Calculated properties

With r2SCAN+D3(BJ), we obtain for SnHBr3 (P63, hexagonal) a volume per atom of 32.0 Å³/atom.
With DFT (PBEsol), we obtain for Ti2V6C4AsP3 (Cm, monoclinic) a density of states N(E) averaged over approximately EF ± 0.4 eV of 0.404 states/eV per atom.
With r2SCAN+rVV10, we obtain for gallium(II) sulfide (R-3m, rhombohedral) (+2% biaxial strain in the (10-10) plane, other dimensions held) an electron effective mass of 0.23 m0.
Calculations on Cs2ReF2I4 (I4/mmm, tetragonal) with BEEF-vdW yield a formation enthalpy of -1.45 eV per atom.
Calculations on Pt2Al (Pmma, orthorhombic) (-1.5% biaxial strain in the (001) plane) with MEAM (force field) yield an elastic strain energy of 7.005 meV/atom and an average in-plane stress (σxx + σyy)/2 (tensile > 0) of -5.117 GPa.
Calculations on CoFe7 (Fm-3m, cubic) with SevenNet-0 (machine-learned potential) yield a volume per atom of 11.6 Å³/atom.
Calculations on Zr5TeS3 (Cm) with SCAN yield a density of states N(E) averaged over approximately EF ± 0.2 eV of 0.617 states/eV per atom.
With SevenNet-l3i5 (machine-learned potential), we obtain for Fe6NiPtN2 (I4/mmm) a volume per atom of 11.2 Å³/atom.
Calculations on C12H16Cl4N2O6Pt (P-1, triclinic) (at 8 GPa) with r2SCAN+D3(BJ) (remark: doubtful) yield a directional harmonic mean hole mass ⟨1/mh*⟩⁻¹ of 2.006 m0.
Calculations on Pd6Te5S (R32, rhombohedral) with MS1 yield a density of states N(E) averaged over approximately EF ± 0.4 eV of 0.499 states/eV per atom.
Measurements on InAs (F-43m) at ambient pressure find a volume of 27.79 Å³/atom (diffraction). Calculations on NaCl-type indium arsenide (at 1 GPa) with r2SCAN meta-GGA yield a volume per atom of 22.7 Å³/atom.
With MACE-MPA-0 (machine-learned potential), we obtain for Y4AgAuZn2 (Pmm2, orthorhombic) a volume per atom of 23.5 Å³/atom.
With r2SCAN meta-GGA, we obtain for Ta5Mn2 (C2/m) a bulk elastic modulus of 225 GPa.
With HISS, we obtain for Mg4Sc6HfZr (I4/mmm, tetragonal) (+1% biaxial strain in the (001) plane) a density of states N(E) averaged over approximately EF ± 0.4 eV of 0.672 states/eV per atom, an elastic strain energy of 0.529 meV/atom and an average in-plane stress (σxx + σyy)/2 (tensile > 0) of 0.373 GPa.
Calculations on Na4ZnP2 (R-3m, rhombohedral) with HSE06 hybrid DFT yield a computed bandgap energy of 1.62 eV.
Calculations on Sn3Br2I4 (P-3m1, trigonal) with GLLB-SC yield an electron effective mass of 0.45 m0.